At the r2SCAN level, intermetallic Mn₃Cu₂ in I4/mmm, tetragonal shows a V/N of 13.3 A^3/atom. At the HSE06 level, SrBe(CO3)2 in C2 shows a V/N of 11.9 A^3/atom. At the r2SCAN+U level, NbMoO4 in I41md shows a V/N of 12.0 A^3/atom. According to r2SCAN, Ti₂FeRh₄AlB₂ in P4/mbm, tetragonal has a V/N of 12.0 A^3/atom. According to r2SCAN, Cs₁₀Ge₄MoS₁₆ in Cm, monoclinic has a V/N of 36.2 A^3/atom. At the r2SCAN level, scandium trifluoride in P-31c, trigonal shows a V/N of 14.0 A^3/atom. When ScF3 (Pm-3m) is measured, the volume is 16.15 Å³/atom (300 K, diffraction). According to r2SCAN, intermetallic SrCuIn₅ in C2/c, monoclinic has a V/N of 25.6 A^3/atom. According to r2SCAN, Cu₂TaO₃ (copper tantalum oxide) in P1, triclinic has a V/N of 13.1 A^3/atom. According to r2SCAN, MnFeHfN₃ (manganese iron hafnium nitride) in Pnma, orthorhombic (without spin polarization) has a V/N of 9.6 A^3/atom. At the r2SCAN level, GdBiO₃ (gadolinium bismuth oxide) in P6₃/mmc, hexagonal shows a V/N of 16.7 A^3/atom. According to r2SCAN+rVV10, CuAuSe (copper gold selenide) in I4₁/a, tetragonal has a V/N of 22.7 A^3/atom. At the r2SCAN level, K₃SnOF₅ in P2₁, monoclinic shows a V/N of 17.4 A^3/atom. According to r2SCAN+rVV10, Ag3ScZrTe5 in P21/m has a V/N of 26.3 A^3/atom. At the r2SCAN level, intermetallic Cr₃Ni₃Pd in Cmmm, orthorhombic shows a V/N of 12.3 A^3/atom. According to r2SCAN, Zn₂MoTc₂N₆ (zinc molybdenum technetium nitride) in Cm, monoclinic has a V/N of 10.2 A^3/atom. According to r2SCAN+U, CoScZrO₅ (cobalt scandium zirconium oxide) in P2₁, monoclinic has a V/N of 12.9 A^3/atom. At the r2SCAN+U level, K₃Cu₂O₅ (potassium copper oxide) in Cmmm, orthorhombic shows a V/N of 18.3 A^3/atom. At the r2SCAN+rVV10 level, SnIrTeSe6 in C2/m shows a V/N of 24.8 A^3/atom. At the r2SCAN+rVV10 level, Ag₂InAs (silver indium arsenide) in P6₃/mmc, hexagonal shows a V/N of 21.7 A^3/atom. According to r2SCAN, Ga₇C (gallium carbide) in C2/m, monoclinic has a V/N of 18.5 A^3/atom. At the r2SCAN+rVV10 level, YRu₃P₄ (yttrium ruthenium phosphide) in P-6m2, hexagonal shows a V/N of 14.9 A^3/atom. According to r2SCAN, chromium(II) hydride in I4/mmm, tetragonal has a V/N of 6.7 A^3/atom. At the r2SCAN level, LiNO3 in P4332 shows a V/N of 16.8 A^3/atom. At the r2SCAN level, WNF in P2₁/c, monoclinic shows a V/N of 12.4 A^3/atom. According to r2SCAN+rVV10, BiSbS in Cm, monoclinic has a V/N of 28.4 A^3/atom. According to r2SCAN+rVV10, Pt₃P₄ (platinum phosphide) in P1, triclinic has a V/N of 15.8 A^3/atom. At the r2SCAN+rVV10 level, Cu₄AuPO₄ in P4/nmm, tetragonal shows a V/N of 13.8 A^3/atom. According to r2SCAN, CrMoN2 in R3m has a V/N of 9.5 A^3/atom. At the r2SCAN level, LuNi₇O₁₂ (lutetium nickel oxide) in Im-3, cubic shows a V/N of 9.1 A^3/atom. According to r2SCAN, Ba₂HfNbTe₆ (barium hafnium niobium telluride) in P1, triclinic has a V/N of 36.4 A^3/atom. At the r2SCAN level, BaCdO₂ (barium cadmium oxide) in I-42d, tetragonal shows a V/N of 18.4 A^3/atom. Experimentally, BaCdO2 (Pnma) has a volume of 16.86 Å³/atom (diffraction). At the HSEsol level, Ba₂SbI in R-3m, rhombohedral shows a V/N of 44.5 A^3/atom.